Computed values

Formula & Symmetry & Functional & Electron mobility at 300 K (mean over directions) [cm²/(V s)] & Electron mobility at 300 K (in the basal plane) [cm²/(V s)] & Electron mobility at 300 K (along c) [cm²/(V s)] & Hole mobility at 300 K (mean over directions) [cm²/(V s)] & Hole mobility at 300 K (in the basal plane) [cm²/(V s)] & Hole mobility at 300 K (along c) [cm²/(V s)] & measured \\
\hline
ordered Ga0.5Al0.5N & R3m, No. 160 & PBEsol on HSE06 bands + SOC & 1404 & 1395 & 1422 & 65.06 & 89.17 & 16.82 & Ga0.5Al0.5N (alloy, P63mc): electron mobility 74 cm²/(V s) (film, 4.4e+18 carriers per cm³, n-type, Si-In co-doped), electron mobility 33.6 cm²/(V s) (film, doped, 1.4e+18 carriers per cm³, 295 K, Hall mobility, van der Pauw Hall effect); Ga0.5Al0.5N (alloy, wurtzite, P63mc): hole mobility 2.7 cm²/(V s) (film, 2.2e+17 carriers per cm³, p-type, Mg-doped, on AlN/sapphire template) \\